{"compound": "VCuTe2", "space_group": "P21/m", "system": "spins up-up-down-down", "method": "HSE", "maximum local spin moment [Bohr magnetons]": 2.116}
{"compound": "MgMnSe2", "space_group": "P-4m2", "system": "at 6 GPa", "method": "WC", "maximum local spin moment [Bohr magnetons]": 4.118, "magnetocrystalline anisotropy energy E_MCA (positive favors an easy axis) [meV per atom]": 0.039, "K_u [MJ/m³]": 0.269, "local orbital moment on the most magnetic species [Bohr magnetons]": 0.015}
{"compound": "monoclinic FeNbO4", "space_group": "P2/c", "system": "(001) plane strained biaxially by -2%", "method": "mBJ", "maximum local spin moment [Bohr magnetons]": 4.157}
{"compound": "VCr2GaO6 (vanadium chromium gallium oxide)", "space_group": "R3", "method": "MVS", "remark": "not the ground state", "maximum local spin moment [Bohr magnetons]": 3.020}
{"compound": "cubic perovskite RbUO3", "measured": "ordered moment = 0.2 μB (for U, roughly, at a low temperature, by neutron diffraction, on a powder)", "method": "PBEsol+SOC", "maximum local spin moment [Bohr magnetons]": 0.812, "largest orbital moment magnitude on any atom [Bohr magnetons]": 0.927}
{"compound": "VCdBr4", "space_group": "C2/m", "system": "spins parallel", "method": "GAM", "maximum local spin moment [Bohr magnetons]": 2.748}
{"compound": "MnTi2Se4 (manganese titanium selenide)", "space_group": "C2/m", "system": "moments aligned in the same direction", "method": "GGA-PBEsol", "maximum local spin moment [Bohr magnetons]": 3.562, "density of states within about 0.4 eV of the Fermi energy [states/eV per atom]": 0.601, "electron spin polarization in an energy window around E_F [%]": -15.00}
{"compound": "Mg2VO3 (magnesium vanadium oxide)", "space_group": "Immm", "system": "ε_[010] = -1%, uniaxial", "method": "HSE", "maximum local spin moment [Bohr magnetons]": 2.581, "energy relative to the unstrained structure [meV per atom]": 1.048, "uniaxial stress σ (positive in tension) [GPa]": -3.386}
{"compound": "Tl2MnF4", "space_group": "I4/mmm", "method": "r2SCAN0", "maximum local spin moment [Bohr magnetons]": 4.661}
{"compound": "CoAlF6 (cobalt aluminum fluoride)", "space_group": "R-3", "method": "HSE", "maximum local spin moment [Bohr magnetons]": 3.356}
{"compound": "Au4CoSn2S7", "space_group": "C2", "method": "rSCAN", "remark": "not the ground state", "maximum local spin moment [Bohr magnetons]": 2.416}
{"compound": "CdMoF6 (cadmium molybdenum fluoride)", "space_group": "R-3", "method": "HLE16", "maximum local spin moment [Bohr magnetons]": 1.951}
{"compound": "La3FeO6 (lanthanum iron oxide)", "space_group": "Cmc21", "method": "r²SCAN", "maximum local spin moment [Bohr magnetons]": 3.940}
{"compound": "BaSrCrNbO6", "space_group": "F-43m", "system": "collinear AFM, moments changing sign from one (111) plane to the next", "method": "GGA-PBEsol", "maximum local spin moment [Bohr magnetons]": 2.545, "energy difference ΔE relative to the ferromagnetically initialised solution [meV per Cr atom]": -74.51}
{"compound": "MnRh2TeO8", "space_group": "P2/m", "method": "HSE", "maximum local spin moment [Bohr magnetons]": 3.043}
{"compound": "intermetallic Ni2AgCu5", "space_group": "C2/m", "system": "(010) plane strained biaxially by +1%", "method": "GGA-PBEsol", "maximum local spin moment [Bohr magnetons]": 0.052, "mean in-plane normal stress in the tension-positive convention [GPa]": 2.759}
{"compound": "thortveitite-type Cr2P2O7", "method": "PBEsol+SOC", "maximum local spin moment [Bohr magnetons]": 3.650, "largest orbital moment magnitude on any atom [Bohr magnetons]": 0.016}
{"compound": "AcMnTeO6", "space_group": "P-31c", "method": "HSE03", "maximum local spin moment [Bohr magnetons]": 3.764}
{"compound": "La6Mn2InGaS14", "space_group": "P3", "system": "spins ferromagnetic", "method": "GGA-PBEsol", "maximum local spin moment [Bohr magnetons]": 4.180}
{"compound": "trirutile-type NiTa2O6", "measured": "ordered moment = 1.93 μB (tri-rutile, for Ni, 2 K, neutron powder diffraction)", "method": "HSE", "maximum local spin moment [Bohr magnetons]": 1.735, "median optical transition energy [eV]": 9.495}
{"compound": "C14H20MnN2S10", "space_group": "P-1", "method": "optB88-vdW", "maximum local spin moment [Bohr magnetons]": 4.484}
{"compound": "CaCrOF4", "space_group": "Fdd2", "method": "PBE+U", "maximum local spin moment [Bohr magnetons]": 2.160}
{"compound": "SrBiFeNbO6", "space_group": "R3", "method": "PBEsol+SOC", "maximum local spin moment [Bohr magnetons]": 3.556, "largest orbital moment magnitude on any atom [Bohr magnetons]": 0.041}
{"compound": "W2MoVTe8 (tungsten molybdenum vanadium telluride)", "space_group": "P3m1", "system": "(0001) plane strained biaxially by -0.75%", "method": "MS0", "maximum local spin moment [Bohr magnetons]": 1.128}
{"compound": "cubic BaPuO3", "method": "HISS", "maximum local spin moment [Bohr magnetons]": 3.557}
{"compound": "Mg2Mn2S3Se", "space_group": "Cm", "system": "ε_[001] = +3%, uniaxial", "method": "HSE", "maximum local spin moment [Bohr magnetons]": 4.479, "energy relative to the unstrained structure [meV per atom]": 4.380, "uniaxial stress σ (positive in tension) [GPa]": 2.014}
{"compound": "RbFeGaF6", "space_group": "P312", "system": "+1.2% shear strain between [0001] and [1-100]", "method": "LDA+U", "maximum local spin moment [Bohr magnetons]": 3.783}
{"compound": "NaBaVF6 (sodium barium vanadium fluoride)", "space_group": "P312", "method": "DFT-LDA", "maximum local spin moment [Bohr magnetons]": 1.712, "G_H [GPa]": 15.71, "VRH Young's modulus [GPa]": 43.53, "elastic modulus C11 [GPa]": 81.08, "elastic modulus C12 [GPa]": 62.23, "elastic modulus C13 [GPa]": 53.81}
{"compound": "SrB2MnO6", "space_group": "R-3", "system": "↑↑↓ spin order", "method": "HSE", "maximum local spin moment [Bohr magnetons]": 2.953, "relative total energy (ferromagnetic start = 0) [meV per Mn atom]": 4.438}
{"compound": "Cr2AlInSe6 (chromium aluminum indium selenide)", "space_group": "Cm", "system": "collinear AFM, moments changing sign from one (001) plane to the next", "method": "TM", "maximum local spin moment [Bohr magnetons]": 3.000}
{"compound": "Ba2UMnO6 (barium uranium manganese oxide)", "space_group": "Fm-3m", "method": "PBEsol+U+SOC", "maximum local spin moment [Bohr magnetons]": 3.682, "largest orbital moment magnitude on any atom [Bohr magnetons]": 0.918}
{"compound": "KNp2Te6 (potassium neptunium telluride)", "space_group": "Immm", "system": "(001) plane strained biaxially by +3%", "method": "DFT-LDA", "remark": "doubtful: the k-mesh, or the interpolation on it, may be too coarse", "maximum local spin moment [Bohr magnetons]": 3.341}